DFT results

Nb5V2 (space group R-3m, no. 166)
functional: PBEsol
mean atomic volume: 16.2 Å³ per atom

KPtH3 (space group P63/mmc)
functional: PBEsol
mean atomic volume: 14.7 Å³ per atom

NiCo2Ir2ZnGa2 (space group P4mm)
functional: BEEF-vdW
mean atomic volume: 12.9 Å³ per atom

CuAlSTe (space group Ama2, no. 40)
functional: r2SCAN
mean atomic volume: 22.6 Å³ per atom

C7H4BrNO (space group P21, no. 4), P = 2 GPa
functional: HSE06+D3
mean atomic volume: 10.5 Å³ per atom
expt.: C7H4BrNO (P21) at ambient pressure: volume = 11.71 Å³/atom (100 K, diffraction)

AlMo3 (space group Immm)
functional: EAM (force field)
mean atomic volume: 16.1 Å³ per atom

La6SbBi5 (space group C2/m, no. 12)
functional: PBEsol
mean atomic volume: 34.9 Å³ per atom

RbYIn2Br6 (space group R3, no. 146), -0.8% biaxial strain parallel to (10-10)
functional: PBEsol
mean atomic volume: 37.9 Å³ per atom

Sr2FeMoO6 (space group P4/mmm, no. 123)
functional: r2SCAN
remark: doubtful
mean atomic volume: 12.4 Å³ per atom
expt.: Sr2FeMoO6 (I4/mmm): volume = 12.28 Å³/atom (diffraction)

TiTe3 (space group P21/m, no. 11), -1.5% [100] uniaxial strain
functional: rev-vdW-DF2
mean atomic volume: 26.6 Å³ per atom

SrPdCu4 (space group P-6m2, no. 187), +0.75% biaxial strain parallel to (0001)
functional: r2SCAN
mean atomic volume: 16.4 Å³ per atom

In4AlN4As (space group R3m, no. 160)
functional: PBEsol
mean atomic volume: 16.4 Å³ per atom